Task: estimate the r2SCAN+rVV10 result for MgCdZn2Se4 (I-4).
Answer: bulk modulus 59 GPa

In experiments on LiScGe2O6 (P21/c), the bulk modulus is 85.6 GPa (single crystal, single-crystal X-ray diffraction in a diamond-anvil cell).
Task: estimate the DFT-r2SCAN result for LiScGe2O6 (Pbca).
Answer: bulk modulus 90 GPa

Q: What does r2SCAN+rVV10 give for the (001) face of ScRh4In3 (I4/mmm)?
A: The surface energy is 2.0 J/m2.

Task: estimate the DFT-r2SCAN result for TbMgIn (P-62m).
Answer: volume 25 Å³/atom

Task: estimate the r2SCAN with the gap of HSE06, with independent particles result for Ba8Zr3Sb4O24 (P-3m1).
Answer: highest principal long-wave refractive index 1.99 and energy of the single oscillator that stands for its dispersion 10.0 eV

Experimentally, Zr3Al (L1_2, Pm-3m) has a Young's modulus of 135 GPa.
Task: estimate the DFT-r2SCAN result for D019 Zr3Al.
Answer: shear modulus 49 GPa and Young's modulus 126 GPa

As measured, Y2O2S (P-3m1) has a density of 4.89 g/cm³ (hexagonal).
Task: estimate the DFT-r2SCAN result for hexagonal Y2O2S (P-3m1).
Answer: density 4.88 g/cm³, energy above competing phases -103 meV/atom and cohesive energy 6.88 eV/atom

As measured, NbSn2 (Fddd) has a density of 8.08 g/cm³.
Q: What does DFT-r2SCAN give for NbSn2 (Fddd)?
A: The density is 8.11 g/cm³, the energy above competing phases is -3 meV/atom, the cohesive energy is 4.39 eV/atom and the states at Fermi level is 0.54 per eV per atom.

Q: What does DFT-PBEsol give for the (10-12) surface of Y10In3Bi3 (P-62m)?
A: The surface energy is 1.1 J/m2.

Q: What does linear response in r2SCAN give for C49 TiSi2?
A: The electron-phonon coupling λ in r2SCAN, with any correction for spin-orbit coupling is 0.20.

Q: What does DFT-r2SCAN give for MgPd6Ga (Cmmm)?
A: The shear modulus is 44 GPa and the Young's modulus is 120 GPa.

Task: estimate the DFT-r2SCAN result for HoFeCo (Imma).
Answer: energy of formation -0.1 eV/atom

Task: estimate the DD-r2SCANH with spin-orbit coupling result for corundum-type In2O3.
Answer: excess of the least direct gap over the band gap by DD-r2SCANH 0.00 eV

Q: What does DFT-r2SCAN give for MgZnO2 (P3m1)?
A: The lattice thermal conductivity in its best direction at 300 K by the Boltzmann equation in r2SCAN is 51.44 W/(m K).

Q: What does Boltzmann equation in the hybrid HSE06 give for GdCuO2 (R-3m) (remark: without scattering by spins)?
A: The ratio of the best direction's lattice thermal conductivity to the worst's at 300 K by the Boltzmann equation in HSE06 is 1.42, the lattice thermal conductivity in its worst direction at 300 K by the Boltzmann equation in HSE06 is 19.87 W/(m K) and the mean lattice thermal conductivity in HSE06 at 300 K is 22.62 W/(m K).

Task: estimate the r2SCAN, for the best-conducting or the mean polarisation result for Sc4Zn (I4/mmm) (remark: above a zero of ε1 at 1.84 eV that is too damped to count).
Answer: energy of the lowest plasmon for the best-conducting or the mean polarisation 13.10 eV